Computed values

HSE06 hybrid DFT run on Pt3Al in I4/mcm, W substituting for Al, 1 in 8 finished: DOS within ~0.4 eV of EF = 0.385 states/eV per atom
GGA-PBEsol run on Pd₃Tl₂SeS in R3m finished: DOS within ~0.4 eV of EF = 0.512 states/eV per atom, polycrystalline shear modulus in the Voigt-Reuss-Hill approximation = 19.11 GPa, Young's modulus (Voigt–Reuss–Hill average) = 52.47 GPa, highest Γ-point phonon frequency of the simulation cell = 337.5 cm⁻¹, energy of mixing ΔE_mix (reference states: Pd₃Tl₂Se₂ and Pd₃Tl₂S₂, both in space group R-3m) = 0.615 meV atom⁻¹, νH = 0.373
r2SCAN meta-GGA run on CaMgY2 in P4mm, Zr substituting for Ca, 1 in 8 finished: a-axis length = 3.631 Å, unit-cell edge length c = 9.629 Å, ⟨d⟩ from the doped site to its 12 NNs = 3.477 Å, relative change in mean atomic volume = -2.785 %
WC run on Rb3BiF6 in R3, neutral Rb vacancy (site 1 of 3), 30-atom cell finished: net spin magnetic moment per cell = 1 μ_B, largest single-site spin moment (m_max) = 0.211 μ_B
r²SCAN+SOC run on In₂Al₃PAs₄ (010) in Cm, film 8.2 angstroms in thickness (remark: doubtful: it includes the strain energy of another functional's geometry) finished: E_surf = 0.7 J m⁻²
rVV10 run on Ta₂NbMo₂S₁₀ (tantalum niobium molybdenum sulfide) in Cm, 2D slab, layer number N = 1 finished: DOS within ~0.2 eV of EF = 0.477 states/eV per atom
r2SCAN meta-GGA run on MgAl₂O₄ (magnesium aluminum oxide) in Cmcm, sodium incorporated on the magnesium sublattice, 1 out of 6 finished: net spin magnetic moment per cell = 1 μ_B, largest single-site spin moment (m_max) = 0.302 μ_B
GGA-PBEsol run on Ca2PtAu in Amm2, neutral Ca-on-Au antisite, 24-atom cell, from the pure elements finished: formation energy E_f = 2.2 eV
r2SCAN meta-GGA run on Cu₂Al₃ intermetallic in P-3m1, lithium incorporated on the copper sublattice, 1 out of 12 (remark: doubtful) finished: substitutional energy = 0.7 eV
HSE06 hybrid DFT run on Rh4Zn2SnSi in P4/mmm, Bi substituting for Sn, 1 in 4 finished: DOS within ~0.4 eV of EF = 0.239 states/eV per atom
vdW-DF3-opt2 run on WPd₃ intermetallic, slab model of the (100) surface, thickness ≈ 9 Å, indexed as {0001} in the underlying hexagonal cell finished: DOS within ~0.2 eV of EF = 0.837 states/eV per atom
WC run on monoclinic Ga₂S₃ finished: average volume per atom = 21 Å3/atom [expt.: volume = 21.34 Å³/atom (294 K, diffraction)]
GGA-PBEsol run on zinc-blende ZnS in F-43m finished: a-axis length = 5.361 Å, volumetric mass density = 4.201 g/cm3, average distance from each atom to its closest neighbor = 2.321 Å, average distance between Zn and its 4 nearest neighbours = 2.321 Å [expt.: a = 5.409 Å (β, 300 K), density = 4 g/cm³ (sphalerite, natural, 1.18 wt% Fe)]
r²SCAN+SOC run on Ca₂MgZn₃ intermetallic in R-3m, cadmium incorporated on the zinc sublattice, 1 out of 12 finished: DOS within ~0.4 eV of EF = 0.546 states/eV per atom
HSE06 hybrid DFT run on Zr2CoNi2PdGe3 in Amm2 finished: DOS within ~0.4 eV of EF = 0.427 states/eV per atom
rSCAN run on InGa₇P₈ (indium gallium phosphide) in Amm2, neutral indium on the gallium site (site 4 of 4), 32-atom simulation cell, with respect to the elemental phases (remark: doubtful: it includes the strain energy of another functional's geometry) finished: formation energy E_f = 0.7 eV
mTASK run on LuAlH₅F in I4mm finished: conduction-band effective mass = 0.91 m_0
HSE06 hybrid DFT run on K2CuNbSe4 in Fddd finished: theoretical smallest valence-to-conduction band gap at the same k-point = 2.716 eV
BLYP+D3(BJ) run on CsMgBi in P4/nmm, (100) surface, 10.0 Å film finished: conduction band minimum below the vacuum level = 1.7 eV
PBEsol+D3 run on Lu₂Si₂O₇ in P2₁/c (remark: doubtful: it includes the strain energy of another functional's geometry) finished: formation enthalpy = -3.3 eV atom⁻¹
HISS run on PdW15 in Cmmm, middle pair finished: DOS within ~0.4 eV of EF = 0.341 states/eV per atom
MACE-MPA-0 (machine-learned potential) run on Cr₄BiSe₈ (chromium bismuth selenide) in R-3m, neutral boron in an interstitial position, 26-atom simulation cell, with respect to the elemental phases finished: formation energy E_f = 1.2 eV
GGA-PBEsol run on NaYCo₄O₈ (sodium yttrium cobalt oxide) in F-43m, platinum incorporated on the cobalt sublattice, 1 out of 8 (remark: doubtful: the moment doesn't fit the electron count, so bands are partly filled on this k-mesh) finished: net spin magnetic moment per cell = 0.569 μ_B, largest single-site spin moment (m_max) = 0.105 μ_B
r2SCAN meta-GGA run on Co2Ni3Si10 in I4/mmm, Ge substituting for Si (site 1 of 3), 10% Ge finished: DOS within ~0.4 eV of EF = 0.165 states/eV per atom